First-principles data

Crystal & Space group & System & Method & Remark & Result & experiment \\
\hline
rhombohedral TlLuS2 & R-3m & under uniaxial strain of +1% in the [0001] direction & DFT-PBE & - & calculated E_g^dir 2.551 eV & - \\
monoclinic ordered TaW0.5Mo0.5S4 & Cm & +2.4% equibiaxial strain in (001), other strain components zero & r2SCAN+D3(BJ) & - & calculated band-gap energy 0.00 eV & - \\
MoSSe & - & two-dimensional crystal, in-plane uniaxial ε = -0.75%, ⊥ shortest lattice translation & DFT-PBE & doubtful & electron affinity 4.40 eV & - \\
8H-SiC & P63mc & started as P63mc & DFT (r2SCAN) & - & Debye temperature from elastic constants 1196 K & SiC (3C, F-43m): Debye temperature 1200 K (quoted as acoustic-phonon Debye temperature, approximate) \\
CoAg2Al2 & R-3m & spins alternating (11-20) planes & WC & doubtful: it includes the strain energy of another functional's geometry & total energy with respect to the ferromagnetically initialised solution 17.54 meV per Co atom & - \\
corundum-type Mg4Ta2O9 & - & - & DFT (r2SCAN) & doubtful & directionally averaged hole effective mass (harmonic mean) 1.317 m0 & - \\
orthorhombic yttrium chromite & Pnma & - & DFT-PBE & not the ground state; doubtful & electron effective mass 2.35 m0 & - \\
FePO4 & Cmcm & spins alternating (001) planes & LDA+U & - & largest single-site spin moment (m_max) 4.201 μB & FePO4 (Pnma): ordered moment 4.15 μB (for Fe, at 2 K, by neutron diffraction, on a powder) \\